DFT results

- Ge1 Te4 Zr1 in Cmc2$_1$: hybrid DFT (HSE06) calculated band gap 0.75 eV; vs measured: optical gap 0.5 eV (roughly, an indirect gap, at room temperature, from a Tauc plot, on bulk flakes)